Computed values

Formula; Symmetry; Case; Method; Remark; Energy of formation [eV/atom]; experiment
Ta3MoS6; No. 146; -; r²SCAN; doubtful: it includes the strain energy of another functional's geometry; -0.95; -
AlGa3N4; Pm-3m; -; SevenNet-0 (machine-learned potential); -; -0.38; -
HfSn3Te8; No. 166; -; MACE-MPA-0 (machine-learned potential); -; -0.32; -
ZrVC2; No. 123; -; GGA-PBE; doubtful: it includes the strain energy of another functional's geometry; -0.49; -
GeGaSbSe4; No. 119; -; LDA; doubtful: it includes the strain energy of another functional's geometry; -0.17; -
InGaSeTe; No. 69; -; GGA-PBE; doubtful: it includes the strain energy of another functional's geometry; -0.37; -
NaSnHBr2; No. 123; -; LDA; doubtful: it includes the strain energy of another functional's geometry; -0.76; -
Ca2ZnN2; No. 139; -; PBEsol+D3(BJ); -; -1.12; formation enthalpy -378.9 kJ/mol (powder, high-temperature oxide melt drop solution calorimetry)
LaLuScAlO6; R3; -; r²SCAN; -; -3.57; -
BaPd2PAs; P4mm; -; GGA-PBEsol; -; -0.80; -
BiSeS; No. 12; -; vdW-DF-C09; -; -0.43; -
WReSe4; No. 187; -; PBE+D3(BJ); -; -0.32; -
cubic lead(II) titanate; No. 221; -; revPBE; -; -2.12; PbTiO3 (macedonite, P4mm): formation enthalpy -1198.7 kJ/mol (298.15 K)
bismuth orthoarsenate; No. 65; -; r²SCAN; doubtful: it includes the strain energy of another functional's geometry; -1.13; BiAsO4 (phase not stated): formation enthalpy -795.21 kJ/mol (298.15 K)
Ag3PSe3; No. 161; -; GGA-PBE; -; -0.06; -
Hf2Ta3MoC6; No. 8; -; RPBE; doubtful: it includes the strain energy of another functional's geometry; -0.64; -
GeSb2S4; No. 119; -; GGA-PBE; -; -0.14; -
Sr2HfSnO6; No. 123; -; WC; -; -2.94; -
GeSb2Se4; No. 119; -; PBE+SOC; doubtful: it includes the strain energy of another functional's geometry; -0.14; -
HfCr2N3; No. 139; -; WC; doubtful: it includes the strain energy of another functional's geometry; -0.93; -
BaSrPb2O6; P4/mmm; -; GGA-PBEsol; doubtful: it includes the strain energy of another functional's geometry; -1.74; -
MnFeNi6; No. 65; -; RPBE; doubtful: it includes the strain energy of another functional's geometry; -0.09; -
Ga2AlAs2Sb; No. 44; -; r²SCAN; -; -0.38; -
SbVSe4; No. 187; -; PET-OMat-S (machine-learned potential); doubtful: it includes the strain energy of another functional's geometry; -0.24; -
ZnCdGaAl3O8; No. 160; -; MACE-MPA-0 (machine-learned potential); -; -2.46; -
ZrTiVN3; No. 164; 33% unlike-species pairs, P-3m1 ordering; rSCAN; doubtful: it includes the strain energy of another functional's geometry; -1.66; -
CsCl-type GaRu; -; -; PW91; -; -0.26; formation enthalpy -70.8 kJ/mol (give or take 0.024, by direct synthesis calorimetry)
TaMoS2Se2; P3m1; -; LDA; -; -0.97; -
Na2As2SnS6; No. 147; -; GGA-PBEsol; -; -0.56; -
Ga4SbAs3; No. 156; -; PET-OMat-S (machine-learned potential); -; -0.25; -
CaSi6N8; No. 44; -; GGA-PBE; doubtful: it includes the strain energy of another functional's geometry; -1.00; -
In2Al3P2As3; No. 160; -; MACE-MPA-0+D3(BJ) (machine-learned potential); -; -0.32; -